Q: What does GGA-PBEsol give for cubic BaMoO3 (+3% biaxial strain in the (110) plane) (remark: without LO-TO splitting)?
A: The highest Γ-point phonon frequency is 547 cm-1.

Task: estimate the PET-MAD-S 1.6 (machine-learned potential) result for Pb2SbVO6 (space group Amm2, no. 38) (remark: without LO-TO splitting).
Answer: highest Γ-point phonon frequency 828 cm-1

Q: What does GGA-PBEsol give for Zn2ScAl3O8 (space group R-3m, no. 166) (remark: without LO-TO splitting)?
A: The highest Γ-point phonon frequency is 710 cm-1.

Task: estimate the PBE+D3(BJ) result for InGaTe2 (space group R3m, no. 160) (remark: without LO-TO splitting).
Answer: highest Γ-point phonon frequency 240 cm-1

Task: estimate the GFN1-xTB (tight binding) result for SnGeSi3 (space group R3m, no. 160) (remark: without LO-TO splitting).
Answer: highest Γ-point phonon frequency 506 cm-1

Q: What does LDA give for C (space group R-3m, no. 166) (+1.6% biaxial strain in the (0001) plane, other dimensions held) (remark: without LO-TO splitting)?
A: The highest Γ-point phonon frequency is 1519 cm-1.
Experimentally, unstrained C (diamond, Fd-3m) has a highest zone-centre phonon of 1331 cm⁻¹ (Raman).

Task: estimate the PBE+D3(BJ) result for In5PAs4 (space group I-4) (+2% biaxial strain in the (001) plane) (remark: without LO-TO splitting).
Answer: highest Γ-point phonon frequency 299 cm-1

Task: estimate the Stillinger-Weber (force field) result for Cd2STe (space group P3m1, no. 156) (remark: without LO-TO splitting).
Answer: highest Γ-point phonon frequency 347 cm-1

Task: estimate the GGA-PBE result for Zn3SeTe2 (space group P3m1, no. 156) (remark: without LO-TO splitting).
Answer: highest Γ-point phonon frequency 205 cm-1

Task: estimate the GFN1-xTB (tight binding) result for paraguanajuatite (Bi2Se3) (at 3 GPa) (remark: without LO-TO splitting).
Answer: highest Γ-point phonon frequency 214 cm-1
In the lab, Bi2Se3 (R-3m) shows a highest zone-centre phonon of 178 cm⁻¹ (at 4 K, by Raman scattering, on a single crystal).

Task: estimate the GGA-PBEsol result for tetragonal BaTiO3 (remark: without LO-TO splitting).
Answer: highest Γ-point phonon frequency 515 cm-1
When it is measured, the highest zone-centre phonon is 515 cm⁻¹ (single crystal, Raman).

Task: estimate the GFN1-xTB (tight binding) result for HfSi5N8 (space group I-4, no. 82) (remark: without LO-TO splitting).
Answer: highest Γ-point phonon frequency 855 cm-1